compound & symmetry & system & method & remark & mean atomic volume [Å3/atom] & expt. \\
\hline
ordered Si$_{0.5}$Ge$_{0.25}$Sn$_{0.25}$ & No. 160 & -3.6% biaxial strain in the (0001) plane & MACE-MPA-0 (machine-learned potential) & - & 23.3 & - \\
TiTa$_{8}$AlC$_{6}$ & No. 187 & -3% uniaxial strain along [11-20] & DFT-PBE & - & 12.9 & - \\
Mn$_{5}$FeGe$_{2}$ & No. 38 & - & DFT-PBEsol & - & 11.5 & - \\
Al$_{3}$P$_{2}$As & No. 44 & -1% uniaxial strain along [001] & PET-OMAD-S (machine-learned potential) & - & 21.2 & - \\
BN & No. 42 & at 4 GPa & rev-vdW-DF2 & - & 8.3 & BN (F-43m) at ambient pressure: volume 5.91 Å³/atom (diffraction) \\
MnFeNi2 & I-4m2 & +3.6% biaxial strain in the (001) plane & CHGNet 0.3.0 (machine-learned potential) & not the ground state; doubtful: it relaxed to a cell whose proportions differ from the given one's by over 8% & 11.4 & - \\
Ta$_{2}$VN$_{3}$ & No. 174 & - & PET-OMat-S (machine-learned potential) & - & 10.8 & - \\
Cs$_{2}$Ge$_{2}$Br$_{3}$I$_{3}$ & No. 47 & at 1 GPa & DFT (LDA) & - & 33.8 & - \\
Na$_{8}$Cu$_{3}$V$_{2}$O$_{10}$ & No. 8 & - & PBE+U & - & 14.6 & - \\
CrTaO$_{4}$ & No. 65 & -2% biaxial strain in the (001) plane & MACE-MPA-0 (machine-learned potential) & - & 11.0 & - \\
1T-NbSe$_{2}$ & - & - & PBE+D3(BJ) & - & 20.7 & NbSe2 (P-6m2): volume 22.24 Å³/atom (diffraction) \\
GeTiO3 & P4mm & - & AM05 & - & 12.6 & - \\
InScS$_{3}$ & No. 194 & - & MACE-MPA-0 (machine-learned potential) & - & 23.4 & - \\
GeSi$_{11}$ & No. 8 & - & DFT-PBE & - & 20.7 & - \\
ordered Hf$_{0.5}$Zr$_{0.5}$S$_{2}$ & No. 164 & - & PBE+D3(BJ) & - & 21.7 & - \\
Pb$_{4}$FeRuTa$_{2}$O$_{12}$ & No. 139 & -1% uniaxial strain along [100] & MACE-MPA-0 (machine-learned potential) & - & 13.3 & - \\
LuGdO3 & P3m1 & - & MACE-MPA-0 (machine-learned potential) & - & 13.5 & - \\
CSi7 & Amm2 & -1% uniaxial strain along [010] & Tersoff (force field) & - & 17.1 & - \\
cubic SrF$_{2}$ & No. 225 & -2% biaxial strain in the (110) plane & PBE+D3(BJ)+SOC & - & 15.8 & unstrained SrF2 (Fm-3m): volume 15.54 Å³/atom (diffraction) \\
Co$_{2}$Pd$_{3}$Ni$_{3}$Ge$_{8}$ & No. 6 & - & DFT-PBE & - & 14.7 & - \\
ZnHgSeTe & No. 160 & - & DFT-PBEsol & - & 28.3 & - \\
CuAlO$_{2}$ & No. 99 & - & MACE-MPA-0 (machine-learned potential) & - & 11.6 & CuAlO2 (R-3m): volume 10.04 Å³/atom (diffraction) \\
Mo2CoNi2 & I4mm & - & MACE-MPA-0 (machine-learned potential) & - & 12.8 & - \\
Al$_{2}$B$_{2}$N$_{3}$Sb & No. 38 & at 4 GPa & PET-MAD-S 1.6 (machine-learned potential) & doubtful: it relaxed to a cell whose proportions differ from the given one's by over 8% & 13.8 & - \\